DFT results

When trigonal MgO2Zn (P-3m1) is calculated with HSE06@PBE, the calculated minimum direct energy gap is 3.786 eV. In experiments on MgO2Zn (alloy, P63mc), the band gap is 4.5 eV (film).
We ran AM05 on tetragonal Ca2O6RuTa (I4/m) and found that its electronic DOS in a window of about ±0.2 eV centered on the Fermi energy is 0.405 states/eV per atom, its spin polarization near the Fermi level is -85.51 % and its largest local spin magnetic moment μ_spin is 0.730 μ_B.
When rhombohedral Ag2NbO6Ta (R3) is calculated with RPBE, the softest optical mode frequency at q = 0 (negative if unstable) is 55.65 cm^-1.
When a two-dimensional (2D) nanosheet of Br2Cd is calculated with HSE06 hybrid DFT, the calculated minimum direct energy gap is 4.460 eV.